formula  space group  system  method  computed Eg [eV]  expt.
GeP  P3̄m1, #164  free-standing 2D crystal, 4 monolayers  HSE06+D3(BJ)  0.00  bulk GeP (C2/m): band gap 0.9 eV